Calculated properties

Measurements on FePt (P4/mmm) find a volume of 13.70 Å³/atom (diffraction).
Task: estimate the GGA-PBEsol result for FePt intermetallic [R3̄m].
Answer: volume per atom 14 Å3/atom

Q: What does DFT-LDA give for Cs3AgO [P63/mmc] (-1% biaxial strain in the (10-10) plane)?
A: The volume per atom is 35 Å3/atom.

Task: estimate the GGA-PBE result for strontium hafnium zirconium oxide (Sr₂HfZrO₆) [I4/m] ((110) plane strained biaxially by -1%).
Answer: volume per atom 14 Å3/atom

Task: estimate the PET-MAD-S 1.6 (machine-learned potential) result for GeSi9C2 [P3m1] (+1.5% biaxial strain in the (0001) plane).
Answer: volume per atom 17 Å3/atom

Task: estimate the GGA-PBEsol result for hafnium zirconium niobium nitride (HfZr₃Nb₂N₆) [P3m1].
Answer: volume per atom 11 Å3/atom

Q: What does PET-OMAD-S (machine-learned potential) give for CdZnS2 [R-3m]?
A: The volume per atom is 18 Å3/atom.

In experiments on unstrained MnTe (P63/mmc), the volume is 25.70 Å³/atom (300 K, diffraction).
Task: estimate the PET-OMat-S (machine-learned potential) result for alpha-MnTe [P6₃/mmc] ((0001) plane strained biaxially by -3%) (remark: doubtful: it relaxed to a cell whose proportions differ from the given one's by over 8%).
Answer: volume per atom 23 Å3/atom

Q: What does PET-MAD-S 1.6 (machine-learned potential) give for Ti₂TaNbRu₄ intermetallic [P4/mmm] ((001) plane strained biaxially by +0.8%)?
A: The volume per atom is 15 Å3/atom.

Q: What does PET-MAD-S 1.6+D3(BJ) (machine-learned potential) give for Na₄AgF₃Br₂ [Immm] (-2% [010] uniaxial strain)?
A: The volume per atom is 18 Å3/atom.

Experiment gives Cu3As (P-3c1) a volume of 13.48 Å³/atom (diffraction).
Q: What does PBE+D3 give for copper arsenide (Cu₃As) [Pm3̄m]?
A: The volume per atom is 13 Å3/atom.

As measured, GeO2 (P42/mnm) has a volume of 9.23 Å³/atom (diffraction).
Q: What does GGA-PBEsol give for rutile GeO2 [P42/mnm]?
A: The volume per atom is 9 Å3/atom.

Experiment gives unstrained Sb (R-3m) a volume of 30.14 Å³/atom (diffraction).
Q: What does SevenNet-0 (machine-learned potential) give for rhombohedral Sb [R3̄m] ((0001) plane strained biaxially by -1%)?
A: The volume per atom is 32 Å3/atom.

Q: What does PET-OMat-S (machine-learned potential) give for titanium niobium vanadium nitride (Ti₃Nb₂VN₆) [Amm2]?
A: The volume per atom is 10 Å3/atom.

Task: estimate the GFN1-xTB (tight binding) result for W₄Se₇Te [P3m1] ((0001) plane strained biaxially by -2.4%).
Answer: volume per atom 18 Å3/atom

Q: What does MACE-MPA-0+D3(BJ) (machine-learned potential) give for cadmium zinc selenide (Cd₂ZnSe₃) [I4̄m2] ((001) plane strained biaxially by -3%)?
A: The volume per atom is 26 Å3/atom.

As measured, In2O3 (R-3c) has a volume of 12.61 Å³/atom (diffraction).
Task: estimate the RPBE result for corundum-type In2O3 [R-3c].
Answer: volume per atom 14 Å3/atom

Q: What does PET-OMat-S (machine-learned potential) give for RuCoAl₂ intermetallic [P4/mmm] (+1% [110] uniaxial strain)?
A: The volume per atom is 13 Å3/atom.

Q: What does MACE-MPA-0+D3(BJ) (machine-learned potential) give for Bi₂TeSe [P3m1] ((0001) plane strained biaxially by +1.5%)?
A: The volume per atom is 32 Å3/atom.

Task: estimate the RPBE result for barium titanium tin oxide (Ba₃Ti₂SnO₉) [Cmm2].
Answer: volume per atom 14 Å3/atom

Q: What does PET-OMat-S+D3(BJ) (machine-learned potential) give for hafnium titanium iodide (HfTiI₈) [P2] (+0.5% [010] uniaxial strain)?
A: The volume per atom is 38 Å3/atom.

Task: estimate the r²SCAN result for indium gallium aluminum sulfide (In₂GaAlS₆) [P6̄m2] (at 0.5 GPa).
Answer: volume per atom 21 Å3/atom

Q: What does GFN1-xTB (tight binding) give for SnSi11 [Cm] (at 4 GPa)?
A: The volume per atom is 23 Å3/atom.

Task: estimate the DFT-LDA result for hafnium tin oxide (HfSnO₄) [Cmmm].
Answer: volume per atom 12 Å3/atom

In the lab, TiN (Fm-3m) shows a volume of 9.49 Å³/atom (diffraction).
Q: What does LAK give for rocksalt TiN [Fm3̄m]?
A: The volume per atom is 10 Å3/atom.